SnGeS2 (space group Cm), (010) surface, 4.0 Å film
functional: PBE
calculated E_g (direct): 1.623 eV

WSSe (space group R3m), sheet, 1 layer
functional: PBE+D3(BJ)
calculated E_g (direct): 1.815 eV
expt.: WSSe (alloy, P63/mmc): optical gap = 1.77 eV (1 layer, micro-photoluminescence peak)

LiAgF2 (space group Pmn21), (100) surface, 9.4 Å film
functional: HSEsol
calculated E_g (direct): 3.271 eV

rhombohedral BiI3 (space group No. 148), 2D slab, 4 monolayers
functional: PBE+D3(BJ)
calculated E_g (direct): 2.406 eV
expt.: bulk BiI3 (R-3): smallest direct gap = 1.96 eV (single crystal, spectroscopic ellipsometry)

ScInN2 (space group I41/amd)
functional: optB88-vdW
calculated E_g (direct): 1.813 eV

InAl2P3 (100) (space group No. 36), d_slab = 6.0 Å
functional: PBE
calculated E_g (direct): 1.656 eV

alpha-quartz GeO2 (0001), d_slab = 5.8 Å
functional: HSE06
calculated E_g (direct): 3.500 eV
expt.: bulk GeO2 (hexagonal, quartz type, P3121): band gap = 6.6 eV

Zn2SSe (space group Cm), (010) surface, 3.9 Å film
functional: PBE
calculated E_g (direct): 3.234 eV